{"formula": "Mn₂PCl", "sg": "P3m1, no. 156", "xc": "DFT-LDA", "Fermi-level density of states [states/eV per atom]": 0.454, "Fermi velocity averaged over the Fermi surface [10⁵ m/s]": 2.033, "DOS spin polarization near EF [%]": -12.43, "highest spin magnetic moment among all atomic sites [μB]": 3.533}
{"formula": "ordered Zn₀.₅Hg₀.₅Br₂", "case": "two-dimensional (2D) nanosheet", "xc": "WC", "CBM depth below vacuum [eV]": 4.45}
{"formula": "GeHfO₃", "sg": "I4/m, no. 87", "xc": "HSE06@PBE", "calculated minimum vertical band gap [eV]": 3.012}
{"formula": "In2AlGaAs4", "sg": "Pm", "case": "+1% uniaxial strain along [100]", "xc": "SevenNet-l3i5 (machine-learned potential)", "atomic volume [Å3/atom]": 26.7}
{"formula": "ordered Hf₀.₅Ti₀.₅Se₂", "sg": "P4̄m2, no. 115", "xc": "MACE-MPA-0 (machine-learned potential)", "atomic volume [Å3/atom]": 22.8}
{"formula": "NiO", "sg": "R-3m", "case": "+1.2% biaxial strain in the (11-20) plane", "xc": "MACE-MPA-0 (machine-learned potential)", "atomic volume [Å3/atom]": 9.7, "expt.": "unstrained NiO (Fm-3m): volume 9.11 Å³/atom (diffraction)"}
{"formula": "RuAg₂Co₃ intermetallic", "sg": "P3m1, no. 156", "xc": "DFT (PBE)", "DOS near EF (about ±0.2 eV) [states/eV per atom]": 0.965, "DOS spin polarization near EF [%]": -32.87, "highest spin magnetic moment among all atomic sites [μB]": 1.726}
{"formula": "WMoTe4", "sg": "P-6m2", "xc": "HSE06 hybrid DFT", "calculated minimum vertical band gap [eV]": 1.403}
{"formula": "Fe₂CoNi intermetallic", "sg": "Pmmm, no. 47", "xc": "DFT-LDA", "remark": "doubtful: it includes the strain energy of another functional's geometry", "E_f [eV atom⁻¹]": 0.03}
{"formula": "Ga₂AlB₃N₆", "sg": "R3, no. 146", "case": "at p = 1.5 GPa", "xc": "DFT-LDA", "hole conductivity effective mass (directional harmonic mean) [m₀]": 1.125}
{"formula": "L12 AuCu3", "sg": "Pm-3m", "xc": "PET-OMAD-S (machine-learned potential)", "modulus of rigidity (Hill average) [GPa]": 48.43, "Young's modulus E in the Hill approximation [GPa]": 131.3, "single-crystal elastic constant C11 [GPa]": 191.4, "single-crystal elastic constant C12 [GPa]": 130.9, "single-crystal elastic constant C44 [GPa]": 66.40, "expt.": "C11 190.7 GPa (fcc, single crystal, ordered), C12 135 GPa (L1_2, single crystal, 298 K), C44 66.3 GPa (fcc, single crystal, ordered); AuCu3 (fcc, Fm-3m): Young's modulus 114.74 GPa (polycrystal)"}
{"formula": "ordered In₀.₇₅Ga₀.₂₅As", "sg": "R3m, no. 160", "xc": "DFT (PBE)", "atomic volume [Å3/atom]": 28.2}
{"formula": "GeAs2S2Te2", "sg": "Imm2", "case": "at 2 GPa", "xc": "r2SCAN meta-GGA", "longest Ge bond length in the first coordination shell [Å]": 2.227, "dilatation ΔV/V [%]": -4.553}
{"formula": "ordered Si₀.₅Ge₂.₅N₄", "sg": "Pm, no. 6", "case": "+1.6% (001) biaxial strain", "xc": "r2SCAN meta-GGA", "elastic strain energy [meV per atom]": 6.878, "average in-plane stress (tensile positive) [GPa]": 5.890}
{"formula": "NbO2", "sg": "I41/amd", "case": "at 6 GPa", "xc": "DFT (PBE)", "dilatation ΔV/V [%]": -3.256}
{"formula": "BaFe₂HfO₆ (barium iron hafnium oxide)", "sg": "R3, no. 146", "case": "-2% (101̄0) biaxial strain", "xc": "DFT (PBE)", "atomic volume [Å3/atom]": 12.4}
{"formula": "ordered PbS₀.₅Se₀.₅", "sg": "P4/mmm, no. 123", "case": "ε_[001] = +3%, uniaxial", "xc": "DFT (PBEsol)", "a [Å]": 4.236, "lattice parameter c [Å]": 6.182, "ρ_calc [g/cc]": 7.865, "average nearest-neighbor distance [Å]": 2.995, "distance from sulfur to the closest atom in its first coordination shell [Å]": 2.995, "longest S bond length in the first coordination shell [Å]": 3.091}
{"formula": "rutile WO2", "sg": "P42/mnm", "xc": "DFT (PBEsol)", "remark": "without LO-TO splitting", "highest phonon wavenumber at q = 0 (without LO–TO splitting) [1/cm]": 735}
{"formula": "Ca₂Cu intermetallic", "sg": "Pnma, no. 62", "case": "+3.6% strain along the [100] axis, no transverse cell relaxation", "xc": "DFT (PBEsol)", "average nearest-neighbor distance [Å]": 2.801, "distance from calcium to the closest atom in its first coordination shell [Å]": 2.950, "longest Ca bond length in the first coordination shell [Å]": 3.472}
{"formula": "La₂HfN₂S₂", "sg": "P6̄m2, no. 187", "xc": "PET-MAD-S 1.6 (machine-learned potential)", "atomic volume [Å3/atom]": 20.2}
{"formula": "cubic perovskite RbZnF₃", "sg": "Pm3̄m, no. 221", "xc": "HSEsol", "calculated band gap Eg [eV]": 6.11}
{"formula": "Cu₂Co₂AsSb", "sg": "P4mm, no. 99", "case": "+1.5% strain along the [110] axis, no transverse cell relaxation", "xc": "DFT (PBE)", "DOS near EF (about ±0.2 eV) [states/eV per atom]": 0.761, "DOS spin polarization near EF [%]": 21.17, "highest spin magnetic moment among all atomic sites [μB]": 0.298, "elastic strain energy [meV per atom]": 1.458, "tension-positive uniaxial stress [GPa]": 2.304}
{"formula": "Al₈P₄Sb₃As", "sg": "R3m, no. 160", "case": "-1.5% (0001) biaxial strain", "xc": "DFT (PBEsol)", "CBM effective mass [m₀]": 0.31}
{"formula": "MoNi intermetallic", "sg": "P4/mmm, no. 123", "case": "+1.6% (001) biaxial strain", "xc": "r2SCAN meta-GGA", "atomic volume [Å3/atom]": 13.1}
{"formula": "cubic PdSe₂", "xc": "PET-OMAD-S (machine-learned potential)", "atomic volume [Å3/atom]": 19.4, "expt.": "PdSe2 (Pbca): volume 21.20 Å³/atom (diffraction)"}
{"formula": "Co4Pd", "sg": "Cmcm", "case": "-1.5% uniaxial strain along [100]", "xc": "DFT (PBE)", "DOS near EF (about ±0.2 eV) [states/eV per atom]": 0.846, "DOS spin polarization near EF [%]": -63.42, "highest spin magnetic moment among all atomic sites [μB]": 1.875, "elastic strain energy [meV per atom]": 1.490, "tension-positive uniaxial stress [GPa]": -3.006}
{"formula": "ordered Cd₀.₅Hg₀.₅Te", "sg": "R3m, no. 160", "case": "ε_[0001] = +4.5%, uniaxial", "xc": "PET-OMat-S (machine-learned potential)", "atomic volume [Å3/atom]": 37.5}
{"formula": "layered LiCoO2", "sg": "R-3m", "case": "-1.5% biaxial strain in the (11-20) plane", "xc": "AM05", "atomic volume [Å3/atom]": 7.8, "expt.": "unstrained LiCoO2 (R-3m): volume 8.06 Å³/atom (diffraction)"}
{"formula": "rocksalt TiN", "xc": "DFT (PBEsol)", "remark": "without LO-TO splitting", "highest phonon wavenumber at q = 0 (without LO–TO splitting) [1/cm]": 535}
{"formula": "ordered W₀.₅Mo₀.₅N", "sg": "P3m1, no. 156", "case": "ε_[112̄0] = +3.6%, uniaxial", "xc": "DFT (PBE)", "DOS near EF (about ±0.2 eV) [states/eV per atom]": 0.353, "elastic strain energy [meV per atom]": 19.68, "tension-positive uniaxial stress [GPa]": 16.29}
{"formula": "Nb₂TiMoO₈ (niobium titanium molybdenum oxide)", "sg": "Pmmm, no. 47", "xc": "DFT (PBEsol)", "net magnetization [μB per atom]": 0.07}
{"formula": "GaAl₂PAs₂", "sg": "P3m1, no. 156", "case": "at p = 1 GPa", "xc": "DFT (PBEsol)", "atomic volume [Å3/atom]": 21.7}